Compound & Space group & System & Method & V/N [Å³/atom] & experimental value \\
\hline
tetragonal Mg₄NaSb₃ & P4/mmm & under 2 GPa & rSCAN & 27.6 & - \\
trigonal TiHf₂Te₆ & P3̄m1 & - & rVV10 & 30.2 & - \\
wurtzite CdO & P63mc & +3% biaxial strain in the (10-10) plane & LDA & 16.0 & unstrained CdO (Fm-3m): volume 12.95 Å³/atom (diffraction) \\
trigonal SrGeV₂O₈ & P3̄ & - & r2SCAN & 13.5 & - \\
orthorhombic GaIrS & Pmn2₁ & - & r2SCAN & 16.3 & - \\
rhombohedral Y₄Sr₃O₉ & R3 & - & HSE06 & 16.0 & - \\
hexagonal SnZr₄C₂As & P6̄m2 & - & LDA & 16.4 & - \\
zinc-blende gallium arsenide & F4̄3m & +1.5% uniaxial strain parallel to [001] & BLYP & 25.7 & unstrained GaAs (F-43m): volume 22.59 Å³/atom (diffraction) \\